Formula; Symmetry; Case; experiment; Functional; Remark; Result
MnFe2Pd9; P4/mmm; -; -; MACE-MPA-0 (machine-learned potential); -; average volume per atom 15.0 Å³ per atom
monoclinic titanium orthosilicate; C2, #5; -1% biaxial strain in the (001) plane; -; rigid-ion Morse (force field); -; "energy relative to the unstrained structure 1.025 meV/atom; mean in-plane stress σ_∥ (positive = tensile) -0.778 GPa"
tetragonal KLaSn2O6; P4/mmm, #123; -; -; r2SCAN; doubtful; hole eff. mass (directional harmonic avg.) 1.958 m_e
Cu; Fm-3m; -; shear modulus 44 GPa (fcc), Young's modulus 124 GPa (bulk), C11 170.2 GPa (single crystal), C12 121.4 GPa (single crystal, 300 K), C44 75.4 GPa (single crystal, 298 K, adiabatic), Poisson's ratio 0.33 (fcc, polycrystal); SevenNet-0 (machine-learned potential); -; "G_Hill 37.86 GPa; modulus of elasticity (Hill average) 104.4 GPa; elastic stiffness c11 175.9 GPa; elastic stiffness c12 126.6 GPa; elastic stiffness c44 50.51 GPa; Voigt-Reuss-Hill Poisson ratio ν_VRH 0.378"